First-principles data

Sc2Zn (Cmcm, orthorhombic) | vdW-DF-cx | computed band gap: 0.0 eV
PdNiP (P-62m, hexagonal), lattice parameters set to FeNiP values | LDA+SOC | computed band gap: 0.0 eV
Sr10MgCd (I4/mmm, tetragonal), lattice parameters set to Ca10MgCd values | hybrid DFT (HSE06) | computed band gap: 0.0 eV
CsLiI2 (P4/nmm, tetragonal), [001] axis strained uniaxially by -1.5% | DFT (r2SCAN) | computed band gap: 4.3 eV
TiVB4 (P6/mmm, hexagonal), (1+1) SL | hybrid DFT (HSE06) | computed band gap: 0.0 eV
rocksalt MgSe, [001] axis strained uniaxially by +2.4% | DD-r²SCANH | computed band gap: 3.2 eV [experiment: unstrained MgSe (zinc blende, F-43m): band gap 4.05 eV (300 K)]
MgMoO4 (I4_1/a, tetragonal) | hybrid DFT (HSE06) | computed band gap: 3.9 eV [experiment: MgMoO4 (C2/m): optical gap 4.97 eV (the energy at which the edge's Urbach tails converge, from 100 to 500 K, by optical absorption, on a single crystal)]
CdAl2SeTe3 (P1), +3% uniaxial strain along [010] | hybrid DFT (HSE06) | computed band gap: 2.4 eV
In2Al3As2Sb3 (R3m, rhombohedral) | LC-ωPBE | computed band gap: 4.7 eV
AgAlSe2 (P3m1), on the lattice of AgAlS2 | DFT (LDA) | computed band gap: 0.9 eV [experiment: unstrained AgAlSe2 (I-42d): band gap 2.55 eV]
Li2Pb2Se3 (C2/m, monoclinic) | hybrid DFT (HSE06) | computed band gap: 1.2 eV
Cu2SnSiO6 (Pmm2, orthorhombic), [100]–[010] shear strain: +2.25% | HISS (remark: not the ground state) | computed band gap: 3.8 eV
InPS4 (I-4, tetragonal) | vdW-DF-cx | computed band gap: 2.4 eV [experiment: band gap 3.44 eV]
Hg3SSeTe (Imm2) | revTPSS | computed band gap: 0.0 eV
wurtzite BeO (P63mc) | r²SCAN+rVV10 | computed band gap: 8.5 eV [experiment: band gap 10.6 eV]
CsTlIn2I4 (P2/m, monoclinic), ε = +1% along [010], all other strain components zero | SCAN0 | computed band gap: 3.5 eV